DFT results

compound; symmetry; system; method; optical dielectric constant; experimental value
potassium perchlorate (KClO₄); Pnma; -; HSE06+D3; 2.15; -
CsCl-type cesium bromide; Pm3̄m; -; HSE06+D3; 2.96; electronic permittivity = 2.8
alpha-aluminum oxide; -; -; r2SCAN0; 2.92; electronic permittivity = 3.1 (single crystal, 300 K)
cubic perovskite STO; -; -; LDA; 6.30; electronic permittivity = 5.1 (cubic perovskite, single crystal, ellipsometry)
LiMgVO4; Cmcm; on the r2SCAN+D4 structure; r2SCAN; 3.42; -
scheelite-type sodium periodate; -; -; B3LYP; 2.73; -
BiMg₂VO₆; Pnma; -; r2SCANh; 3.63; -
rutile MnF2; P42/mnm; -; B3LYP; 2.31; electronic permittivity = 2.25 (rutile, single crystal, along c, infrared reflectivity)
sodium iodide (NaI); Fm3̄m; r2SCAN+rVV10 optimized structure; r2SCAN+rVV10 with independent particles and HSE06's gap; 3.42; electronic permittivity = 2.91 (NaCl type)
thenardite (Na2SO4); Fddd; -; r2SCAN; 2.19; -
BaHo₂ZnO₅; Pnma; -; revPBE+D3; 4.52; -
chalcopyrite copper gallium sulfide; -; -; PBE; 8.89; electronic permittivity = 6.15 (chalcopyrite)